We ran GW (G0W0@LDA) on zinc blende InP [F-43m] (-3% uniaxial strain along [110], other dimensions held) and found that its calculated energy gap is 1.03 eV. In experiments on unstrained InP (F-43m), the band gap is 1.34 eV (298 K).
We ran PET-OMat-S (machine-learned potential) on a free-standing 2D crystal of SnO (+0.8% uniaxial strain in its plane, at right angles to a shortest lattice vector) and found that its strain energy per atom is -0.018 meV atom⁻¹ and its σ_2D (uniaxial, tensile positive) is -0.014 N/m.
We ran rSCAN on hexagonal MoTiS4 [P-6m2] (-1.5% uniaxial strain along [1-100]) and found that its calculated energy gap is 0.00 eV.
When KCuCrN2 [P-4m2] is calculated with optB88-vdW (remark: doubtful), the near-Fermi-level density of states (DOS, window half-width ≈ 0.2 eV) is 0.356 states/eV per atom and the spin polarization near the Fermi level is 75.82 %.
When tetragonal In4Ag3 [I4/mmm] (+1.5% uniaxial strain along [001]) is calculated with DFT-PBEsol, the volume is 21.4 Å³/atom.
We ran DFT-PBE on La3GdPt4Bi4 [P-43m] and found that its volume is 27.7 Å³/atom.
We ran PET-OMAD-S+D3(BJ) (machine-learned potential) on hexagonal MoWS2Se2 [P-6m2] (-1% biaxial strain in the (0001) plane) and found that its softest optical mode frequency at q = 0 (negative if unstable) is 36.91 cm⁻¹.
When rhombohedral CuNiCo3 [R3m] (-0.8% uniaxial strain along [0001]) is calculated with DFT-PBEsol, the volume is 10.5 Å³/atom.
When tetragonal SnHfO4 [P-4m2] is calculated with DFT-PBEsol, the mean electronic dielectric constant ε_∞ is 5.251, the static refractive index n(0) averaged over directions is 2.292 and the birefringence Δn (n_e − n_o) is -0.064.
When trigonal MoWN2 [P3m1] is calculated with DFT-PBEsol, the length of lattice vector a is 2.905 angstrom, the c lattice constant is 6.322 angstrom, the volumetric mass density is 11.06 g/cm3, the mean nearest-neighbour distance is 1.981 angstrom, the minimum first-shell coordination distance d_min of N is 1.975 angstrom and the distance from N to its farthest first-shell neighbor is 2.061 angstrom.
When hexagonal ZnCaGeSe3 [P-6] is calculated with PET-OMat-S (machine-learned potential), the softest optical mode frequency at q = 0 (negative if unstable) is -132.3 cm⁻¹.
When orthorhombic Sb2Se3 [Pnma] (+2% uniaxial strain along [010]) is calculated with PET-MAD-S 1.6+D3(BJ) (machine-learned potential), the volume is 28.0 Å³/atom. As measured, unstrained Sb2Se3 (Pnma) has a volume of 26.92 Å³/atom (diffraction).
We ran GW (G0W0@PBE) on cubic BN [F-43m] (at 6 GPa) (remark: doubtful: the pseudopotential, basis or grid may have caused an error) and found that its calculated energy gap is 6.04 eV. Experimentally, BN (zincblende, F-43m) at ambient pressure has a band gap of 6.36 eV (298 K).
When rhombohedral BiNa2SbO6 [R3] (+1% biaxial strain in the (0001) plane) is calculated with DFT-r2SCAN, the electron band mass is 0.44 m_e.
We ran DFT-r2SCAN on GeBiSbSe4 [I-4m2] and found that its ΔE_f is -0.18 eV per atom.
We ran DFT-r2SCAN on a free-standing 2D crystal of MoWS4 (+2% uniaxial strain in its plane, at right angles to a shortest lattice vector, other dimensions held) and found that its conduction band minimum below the vacuum level is 4.38 eV.
We ran MACE-MPA-0+D3(BJ) (machine-learned potential) on monoclinic BiS2 [C2/m] (+0.8% uniaxial strain along [100]) and found that its volume is 23.2 Å³/atom.
We ran DFT-PBEsol on monoclinic HfSi3O8 [C2] and found that its electron band mass is 0.61 m_e.
We ran GW (G0W0@PBE) on orthorhombic Hf2BiKO6 [Amm2] (at 8 GPa) and found that its calculated minimum direct energy gap is 5.372 eV.
When zinc blende SiGe [F-43m] is calculated with DFT-PBE, the B_0 is 69 GPa.
We ran DFT-r2SCAN on hexagonal V3Ge [P6_3/mmc] and found that its near-Fermi-level density of states (DOS, window half-width ≈ 0.2 eV) is 0.822 states/eV per atom, its spin polarization near the Fermi level is -27.09 % and its maximum local spin moment is 0.321 μ_B.
We ran DFT-PBEsol on rhombohedral GaAlO3 [R3c] and found that its volume is 9.1 Å³/atom.
We ran DFT-PBEsol on a free-standing 2D crystal of ZnO and found that its mean nearest-neighbour distance is 1.994 angstrom, its distance between the outermost atomic planes is 0.000 angstrom, its length of lattice vector a is 2.820 angstrom and its average of the 4 shortest interatomic distances from the Zn site is 1.994 angstrom.
We ran PBE+D3(BJ) on monoclinic ZrHf3S8 [P2/m] and found that its calculated energy gap is 0.78 eV.
We ran SevenNet-l3i5 (machine-learned potential) on half-Heusler SnPtTh and found that its softest optical mode frequency at q = 0 (negative if unstable) is 96.09 cm⁻¹.
We ran DFT-PBE on orthorhombic PbGeO4 [Cmmm] (on the lattice of SnGeO4) and found that its mean nearest-neighbour distance is 1.916 angstrom and its average of the 6 shortest interatomic distances from the Pb site is 2.115 angstrom.
We ran DFT-PBE on orthorhombic Al4P3Sb [Amm2] and found that its G_Hill is 40.80 GPa, its Young's modulus (Voigt–Reuss–Hill average) is 102.7 GPa, its Poisson's ratio (Voigt–Reuss–Hill average) is 0.259, its theoretical Vickers hardness (H_v, empirical model) is 6.160 GPa and its polycrystalline longitudinal elastic wave velocity v_l is 6.557 km/s.
We ran DFT-PBEsol on Ta3PtSi4 [Pm] and found that its volume is 15.1 Å³/atom.
We ran DFT-PBE on rhombohedral MnCdO2 [R-3m] (+2.4% biaxial strain in the (0001) plane) and found that its out-of-plane strain ε_⊥ for the (0001) orientation is -2.460 %.
When LiO [P-62m] is calculated with PET-OMat-S (machine-learned potential), the volume is 8.4 Å³/atom. In experiments on LiO (P63/mmc), the volume is 8.37 Å³/atom (diffraction).
When tetragonal CrCa2O4 [I4/mmm] (+3% biaxial strain in the (001) plane) is calculated with DFT-PBE, the magnetic moment is 0.29 μB/atom.
When rock-salt NaF [Fm-3m] is calculated with DFT-PBEsol, the length of lattice vector a is 4.628 angstrom, the volumetric mass density is 2.813 g/cm3, the mean nearest-neighbour distance is 2.314 angstrom, the minimum first-shell coordination distance d_min of Na is 2.314 angstrom and the distance from Na to its farthest first-shell neighbor is 2.314 angstrom. Measurements on it find a = 4.634 Å (villiaumite, rock salt, 298 K, X-ray diffraction) and a density of 2.78 g/cm³ (villiaumite).